DFT results

* Rb2O (R-3m), (11-20) surface, 10.7 Å film: DFT-PBE average nearest-neighbor distance 2.633 Å, z_max − z_min of the slab's atomic positions 8.671 Å, minimum distance between any two atoms 2.523 Å
* W3Ge2Si4 (Fmm2): DFT-PBEsol a 4.578 Å, unit cell dimension b 13.73 Å, lattice parameter c 7.934 Å
* PdAs2 (C2/c): WC (remark: doubtful: it includes the strain energy of another functional's geometry) E_f -0.27 eV per atom
* orthorhombic CaCl2 (Pnnm): DFT (LDA) computed largest energy gap near the Fermi level 5.186 eV, computed energy gap between occupied and unoccupied states 5.186 eV [lab value: band gap 10.5 eV (single crystal, XPS and quantum yield)]
* AlTh2(101) surface (I4/mcm), 11.2 Å slab: r2SCAN+SOC (remark: doubtful: it includes the strain energy of another functional's geometry) E_surf 1.34 J/m2
* PdSeS (P2_13): DFT-r2SCAN theoretical density 6.410 g/cc, average nearest-neighbor distance 2.320 Å, a 6.085 Å, average distance d_avg from Se to the 4 nearest atoms 2.509 Å, average distance d_avg from S to the 4 nearest atoms 2.451 Å
* osbornite (TiN), (110) face, 10.4 Å slab: revPBE vacuum work function 2.64 eV [lab value: TiN (Fm-3m): work function 3.74 eV (approximate value)]
* Cs2ZrI6 (Fm-3m), Ti substituting for Zr, 1 in 4: DFT-r2SCAN computed largest energy gap near the Fermi level 1.335 eV, computed energy gap between occupied and unoccupied states 1.335 eV
* FeMn3Te4 (P-3m1): SevenNet-0 (machine-learned potential) E_f -0.09 eV per atom
* ordered KMg0.5Zn0.5F3 (Fm-3m): PET-MAD-S 1.6 (machine-learned potential) transverse acoustic velocity vT in polycrystalline form 3.538 km/s, ΘD (elastic) 499.7 K
* B6PN5, sheet: GFN1-xTB (tight binding) (remark: doubtful: the cell and its end members may not have kept one structure) mixing energy relative to isostructural BN and BP sheets 226.6 meV atom⁻¹
* SnGeO4 (P2/c), neutral O vacancy (next to 2 Ge and 1 Sn), 24-atom cell, from the pure elements: SevenNet-l3i5+D3(BJ) (machine-learned potential) E_f 3.85 eV
* ordered Sn0.75Si0.25 (P-4m2): DFT-PBE bulk elastic modulus 44 GPa
* wolframite-type WNiO4(001) surface, 7.4 Å slab: DFT-r2SCAN computed Eg 1.46 eV [lab value: bulk WNiO4 (monoclinic wolframite, P2/c): band gap 3.0 eV (powder, 300 K, optical absorption)]
* TiO2 (P6_222): DFT-PBEsol a 5.713 Å, lattice parameter c 6.275 Å, theoretical density 2.243 g/cc, average nearest-neighbor distance 1.808 Å, average distance d_avg from Ti to the 4 nearest atoms 1.808 Å [lab value: TiO2 (phase not stated): density 4.23 g/cm³ (fully dense)]
* ordered In0.6Al0.4As (Cm), P(As) center (site 2 of 5), substitution level 1/15: TPSS (remark: doubtful: it includes the strain energy of another functional's geometry) substitutional energy -0.08 eV